{"formula": "Nb5V5Cr2", "sg": "Pmmm", "case": "1/1 SL", "xc": "DFT-PBEsol", "volume [Å³/atom]": 15}
{"formula": "Mg2Sn2SbPAs2", "sg": "P1", "case": "1 + 1 superlattice", "xc": "PET-MAD-S 1.6+D3(BJ) (machine-learned potential)", "formation energy [eV/atom]": -0.3}
{"formula": "BaAu2AlGa", "sg": "P21/m", "case": "2 + 2 superlattice", "xc": "DFT-r2SCAN", "density [g/cm³]": 9.139, "mean distance to the nearest neighbour [Å]": 2.785, "lattice constant a [Å]": 9.291, "lattice constant b [Å]": 4.635, "lattice constant c [Å]": 10.60, "β of the conventional cell [°]": 90.09}
{"formula": "PbZnSeTe", "case": "sheet, two layers, turned 180°, Se over Te", "xc": "HSE06+D3", "calculated smallest direct gap [eV]": 1.702, "binding energy of the two layers [J/m²]": 0.127}
{"formula": "Zr3Ta3Ir2", "sg": "R32", "xc": "BEEF-vdW", "density of states within about 0.4 eV of the Fermi level [states/eV per atom]": 0.851}
{"formula": "Pt2Mg3Ag3", "sg": "R-3m", "case": "1/1 SL", "xc": "DFT-r2SCAN", "formation energy [eV/atom]": -0.4}
{"formula": "TaSeS", "sg": "Cm", "xc": "rVV10", "density of states within about 0.4 eV of the Fermi level [states/eV per atom]": 0.496}
{"formula": "CaCuAuSn2", "sg": "P2/c", "case": "2 + 2 superlattice", "xc": "DFT-PBEsol", "formation energy [eV/atom]": -0.4}
{"formula": "HfNiAuAl", "sg": "P-3m1", "xc": "DFT-PBEsol", "volume [Å³/atom]": 16}
{"formula": "IrO2", "sg": "Pa-3", "xc": "MS-PBEl", "remark": "doubtful: it includes the strain energy of another functional's geometry", "formation energy [eV/atom]": -0.5, "expt.": "IrO2 (P42/mnm): formation enthalpy -243 kJ/mol (298 K, Barin thermochemical tables)"}
{"formula": "HfZrGe2Se8", "sg": "I-4", "xc": "PET-OMAD-S (machine-learned potential)", "bulk modulus [GPa]": 81}
{"formula": "MgHgS2", "sg": "I-42d", "xc": "PET-OMat-S (machine-learned potential)", "elastic constant C44 [GPa]": 25.98, "Poisson's ratio (Hill average)": 0.347, "longitudinal speed of sound in a polycrystal [km/s]": 3.981, "transverse speed of sound in a polycrystal [km/s]": 1.927, "elastic Debye temperature [K]": 220.8}
{"formula": "Mn2SSe2", "case": "2D sheet", "xc": "SOGGA", "density of states within about 0.2 eV of the Fermi level [states/eV per atom]": 0.458, "spin polarisation near the Fermi level [%]": 29.96, "largest spin moment on one atom [μB]": 3.725}
{"formula": "InGa2AsPSb", "sg": "Pmn21", "case": "2/2 SL", "xc": "PET-MAD-S 1.6 (machine-learned potential)", "elastic Debye temperature [K]": 281.3}
{"formula": "T-YTaO4", "sg": "I41/a", "xc": "DFT-PBEsol", "median energy of the optical transitions [eV]": 8.474}
{"formula": "Zr4Co4NiPd", "sg": "Pmmm", "case": "1/1 SL", "xc": "DFT (LDA)", "density of states within about 0.4 eV of the Fermi level [states/eV per atom]": 1.062}
{"formula": "NaInAs", "sg": "C2/m", "xc": "MS0", "remark": "doubtful: it includes the strain energy of another functional's geometry", "formation energy [eV/atom]": -0.4}
{"formula": "CsRbH2Te2", "sg": "P21/m", "case": "2/2 SL", "xc": "DFT (LDA)", "remark": "doubtful: it includes the strain energy of another functional's geometry", "formation energy [eV/atom]": -0.6}
{"formula": "Mo2S2SeTe", "sg": "P3m1", "xc": "r2SCAN+D3(BJ)", "lattice constant a [Å]": 3.289, "lattice constant c [Å]": 12.87, "density [g/cm³]": 6.369, "mean distance to the nearest neighbour [Å]": 2.482, "mean distance from Mo to its 6 nearest neighbours [Å]": 2.516}
{"formula": "BaSb2", "sg": "P21/m", "xc": "PET-OMat-S (machine-learned potential)", "formation energy [eV/atom]": -0.7}
{"formula": "NaLiPbGeCl6", "sg": "R3", "xc": "DFT-HSE06", "volume [Å³/atom]": 29}
{"formula": "MoPdPt", "sg": "Cmmm", "case": "1/1 SL", "xc": "DFT-r2SCAN", "density of states within about 0.4 eV of the Fermi level [states/eV per atom]": 0.723, "shear modulus (Hill average) [GPa]": 107.6, "Young's modulus (Hill average) [GPa]": 281.3, "Poisson's ratio (Hill average)": 0.307, "longitudinal speed of sound in a polycrystal [km/s]": 5.148, "transverse speed of sound in a polycrystal [km/s]": 2.715}
{"formula": "NbRuCoPt", "sg": "Pmmm", "xc": "OFR2", "density of states within about 0.4 eV of the Fermi level [states/eV per atom]": 0.753}
{"formula": "Ba4PbP", "sg": "P4/mmm", "xc": "DFT-r2SCAN", "density of states within about 0.4 eV of the Fermi level [states/eV per atom]": 0.495}